* ordered HfGe0.5Si0.5O4 in Cmm2, orthorhombic: DFT (PBE) enthalpy of formation -2.7 eV atom⁻¹
* Cd3ZnSn2O8 in Pm: DFT (PBEsol) cell volume per atom 12 Å³ per atom
* SiGe in Imm2, -1.5% biaxial strain in the (001) plane: GFN1-xTB (tight binding) cell volume per atom 24 Å³ per atom
* Al3B5N8 in P3m1, trigonal: DFT-LDA (remark: doubtful: it includes the strain energy of another functional's geometry) enthalpy of formation -0.8 eV atom⁻¹
* Hf3Ge3N8 in R-3m: MACE-MPA-0 (machine-learned potential) cell volume per atom 12 Å³ per atom
* VFe2PtSb8 in P2/m, monoclinic: DFT (PBE) cell volume per atom 22 Å³ per atom
* cubic perovskite CaNbO3 in Pm-3m, cubic: DFT (PBE) cell volume per atom 13 Å³ per atom
* chalcopyrite CdSnAs2 in I-42d: DFT (PBEsol) lowest zone-center optical phonon frequency (negative if imaginary) 38.94 cm-1
* CdInTeSe in P4/mmm, +3% uniaxial strain along [110]: DFT (PBE) computed band gap 0.0 eV
* SrNiIn4 in Cmcm: DFT (PBE) enthalpy of formation -0.3 eV atom⁻¹
* ordered Si1.5Ge1.5N4 in Pm, monoclinic, -0.5% biaxial strain in the (001) plane: DFT (PBE) E(ε) − E(0) 0.766 meV/atom, half-trace of the in-plane stress tensor (compression negative) -1.979 GPa
* HTaO3 in R-3c, rhombohedral, at 4 GPa: DFT (PBEsol) a-axis lattice constant 4.624 angstrom, cell length c 14.17 angstrom, mass density 8.734 g/cm³, mean distance to the closest neighbouring atom 1.551 angstrom, mean H-site bond distance (CN = 3) 1.443 angstrom
* trigonal Te: DFT (PBEsol) compression modulus 39 GPa; vs observed: bulk modulus = 23 GPa (298 K)
* Ge6SiC5 in Cm, at 12 GPa: DFT-LDA density of states N(E) averaged over approximately EF ± 0.4 eV 0.181 states/eV per atom
* SrFe2P4O14 in P-1, triclinic, -1.5% biaxial strain in the (001) plane: rSCAN (remark: not the ground state; doubtful) hole effective mass mh* harmonically averaged over directions 1.604 m_0
* NaBaZrBiO6 in F-43m, -2.4% biaxial strain in the (001) plane: PET-MAD-S 1.6+D3(BJ) (machine-learned potential) cell volume per atom 14 Å³ per atom
* CuLaMo2O8 in I-4, tetragonal, at 4 GPa: DFT (PBEsol) a-axis lattice constant 5.189 angstrom, cell length c 10.87 angstrom, mass density 5.927 g/cm³, mean distance to the closest neighbouring atom 1.882 angstrom, mean Cu-site bond distance (CN = 8) 2.351 angstrom
* GdLuO3 in P3m1, trigonal, on the lattice of LaLuO3: DFT (PBE) net magnetization 1.4 μB per atom
* AlN: DFT-LDA GH 123.3 GPa, Hill-averaged Young's modulus 308.2 GPa, stiffness matrix element C11 386.8 GPa, stiffness matrix element C12 138.7 GPa, stiffness matrix element C13 106.7 GPa; vs observed: shear modulus = 130 GPa (polycrystal, ultrasonic), Young's modulus = 308 GPa (hexagonal, ceramic), C11 = 411 GPa (wurtzite, single crystal, Brillouin scattering), C12 = 149 GPa, C13 = 101 GPa (wurtzite)
* H2CdTiO4 in Pm, monoclinic: PBE+U average electron effective mass 1.29 m_0
* ZrWMo2N4 in P-3m1, trigonal, -1.2% biaxial strain in the (0001) plane: DFT (PBE) computed band gap 0.0 eV
* Ba3RhNbO7 in I4mm: DFT-LDA (remark: doubtful) density of states N(E) averaged over approximately EF ± 0.4 eV 0.227 states/eV per atom
* Sn3V2S2Se8 in P3m1, trigonal: PBE+D3(BJ) cell volume per atom 22 Å³ per atom
* ordered Mg0.5Zn0.5SiO3 in C2/c, monoclinic: HSE06 hybrid DFT computed Eg (direct) 6.182 eV
* W3VS7Se in P3m1, trigonal, -2% biaxial strain in the (0001) plane: DFT (PBE) density of states N(E) averaged over approximately EF ± 0.4 eV 0.180 states/eV per atom, degree of spin polarisation around EF -21.72 %, largest local spin magnetic moment μ_spin 0.918 μ_B
* layered alpha-LiAlO2, +0.75% biaxial strain in the (0001) plane: DFT (PBEsol) static dielectric constant κ 12
* HfWO4 in Cmmm: BLYP density of states N(E) averaged over approximately EF ± 0.2 eV 0.829 states/eV per atom
* NiCu3 in I4/mmm, tetragonal: DFT-LDA density of states N(E) averaged over approximately EF ± 0.2 eV 0.445 states/eV per atom, average vF 5.675 10⁵ m/s
* SnCd3Zn4O8 in Cm, monoclinic: DFT (PBEsol) enthalpy of formation -1.2 eV atom⁻¹
* PtNiSi2 in P4mm, tetragonal: DFT (PBEsol) cell volume per atom 13 Å³ per atom
* Nb3Mo3C4 in P4mm, tetragonal, +0.8% biaxial strain in the (001) plane: r2SCAN meta-GGA out-of-plane strain ε⊥ for the (001) orientation -0.487 %
* InGaO3 in R3c, rhombohedral, +3% biaxial strain in the (11-20) plane, other dimensions held: PET-MAD-S 1.6+D3(BJ) (machine-learned potential) E(ε) − E(0) 23.47 meV/atom, half-trace of the in-plane stress tensor (compression negative) 10.54 GPa